Simulation summary

Calculations on monoclinic Bi$_{2}$InSbTe$_{6}$ in No. 8 with PBE+D3(BJ) yield a volume of 32.3 A^3/atom. With r2SCAN meta-GGA, we obtain for the (001) surface plane of monoclinic Mg$_{2}$ZnSi$_{2}$ in No. 13 (13.3-Å-thick slab) a DOS within ~0.2 eV of E$_{F}$ of 0.114 states/eV per atom. With DFT-LDA, we obtain for the (110) surface plane of cubic TiCo$_{2}$Mn in No. 225 (4.0-Å-thick slab) a surface energy σ of 2.55 J m-2. With DFT (PBEsol), we obtain for the neutral La vacancy ($\mathrm{V_{La}}$) in tetragonal LaRu$_{2}$As$_{2}$ in No. 139 (vs. pure elements, 25 atoms/cell) a formation enthalpy of 3.62 eV. With MACE-MPA-0 (machine-learned potential), we obtain for rhombohedral Na$_{2}$Li$_{2}$TaNb$_{3}$O$_{12}$ in No. 146 a ΔE$_{f}$ of -2.66 eV/atom. With MACE-MPA-0+D3(BJ) (machine-learned potential), we obtain for neutral As on the In site ($\mathrm{As_{In}}$) (next to 1 As and 3 Sb) in monoclinic In$_{3}$Ga$_{2}$As$_{3}$Sb$_{2}$ in No. 8 (vs. pure elements, 30 atoms/cell) a formation enthalpy of 0.88 eV. Calculations on the (11-20) surface plane of rhombohedral FeCoSi$_{4}$ in No. 166 (5.7-Å-thick slab) with SevenNet-l3i5 (machine-learned potential) yield a surface energy σ of 1.76 J m-2. With HSE06 hybrid DFT, we obtain for gamma-indium(II) selenide in No. 160 a calculated largest energy gap near the Fermi level of 0.922 eV and a calculated energy gap between occupied and unoccupied states of 0.922 eV. Experiment gives it a band gap of 1.26 eV (300 K, Photoluminescence). Calculations on Pb on the Bi site ($\mathrm{Pb_{Bi}}$) in cubic CsBi$_{2}$ in No. 227 (1/16 substitution) with PET-MAD-S 1.6 (machine-learned potential) yield a ΔE$_{sub}$ of 0.10 eV. With DFT (PBE), we obtain for the neutral Si vacancy ($\mathrm{V_{Si}}$) (site 8 of 8) in trigonal GeSi$_{8}$C$_{3}$ in No. 156 (vs. pure elements, 36 atoms/cell) (remark: doubtful: it includes the strain energy of another functional's geometry) a formation enthalpy of -0.61 eV. Calculations on the (010) surface of Si2N2O in Cmc21 (8.3 Å film) with DFT (PBE) yield an average nearest-neighbour interatomic distance of 1.655 angstrom, a slab thickness between the outermost nuclei of 6.997 angstrom and a minimum interatomic distance of 1.613 angstrom. Calculations on the (11-20) surface plane of trigonal AlBN$_{2}$ in No. 156 (7.1-Å-thick slab) with r2SCAN meta-GGA yield a calculated smallest valence-to-conduction band gap at the same k-point of 2.974 eV. With RPBE, we obtain for In on the Zn site ($\mathrm{In_{Zn}}$) (site 2 of 4) in rhombohedral Zn$_{3}$S$_{2}$Se in No. 146 (1/12 substitution) (remark: doubtful: the moment doesn't fit the electron count, so bands are partly filled on this k-mesh) a total spin moment per cell of 0.778 μ_B and a maximum local spin moment of 0.157 μ_B. Calculations on trigonal Ge$_{3}$Sn in No. 156 with r2SCAN meta-GGA yield a DOS within ~0.2 eV of E$_{F}$ of 0.046 states/eV per atom. Calculations on Hg on the Al site ($\mathrm{Hg_{Al}}$) (next to 2 As and 2 P) in orthorhombic Al$_{4}$PAs$_{3}$ in No. 38 (1/32 substitution) with DFT-LDA (remark: doubtful: it includes the strain energy of another functional's geometry) yield a ΔE$_{sub}$ of 1.97 eV. With DFT (PBE), we obtain for PbFCl-type yttrium oxide chloride a volume of 17.2 A^3/atom. Experiment gives YOCl (P4/nmm) a volume of 16.75 Å³/atom (diffraction). With DFT-LDA, we obtain for tetragonal zirconium oxide a calculated electronic band gap of 3.95 eV. Measurements on it find a band gap of 5.8 eV (tetragonal). Calculations on monoclinic Ge$_{2}$Hf$_{3}$SiN$_{8}$ in No. 6 with DFT (PBEsol) yield an average distance d$_{avg}$ from Si to the 4 nearest atoms of 1.788 angstrom and an average distance d$_{avg}$ from Hf to the 4 nearest atoms of 2.038 angstrom. Calculations on trigonal AuAg$_{2}$ in No. 164 with DFT (PBE) yield a unit cell dimension a of 2.938 angstrom, a cell length c of 7.159 angstrom, a calculated density of 12.81 g cm⁻³, an average nearest-neighbour interatomic distance of 2.917 angstrom and a minimum interatomic distance of 2.907 angstrom. Calculations on SnZn2O3 in Cm with DFT (PBE) yield a volume of 14.6 A^3/atom. Calculations on the (100) surface plane of tetragonal YFe$_{2}$Si$_{2}$ in No. 139 (9.8-Å-thick slab) with DFT (PBE) (remark: doubtful) yield a DOS within ~0.2 eV of E$_{F}$ of 1.111 states/eV per atom. Calculations on a (0001)-oriented slab of trisilicon tetranitride (Si$_{3}$N$_{4}$) (about 7 Å thick, with phosphorus in place of the outermost nitrogen) with DFT-LDA yield a calculated electronic band gap of 1.40 eV. With DFT (PBEsol), we obtain for half-Heusler LuNiBi in F-43m a unit cell dimension a of 6.304 angstrom. Experiment gives it a = 6.335 Å (polycrystal, powder X-ray diffraction). With HSE06@PBE, we obtain for tetragonal Ba$_{4}$HfSnPb$_{2}$O$_{12}$ in No. 139 a calculated electronic band gap of 1.55 eV.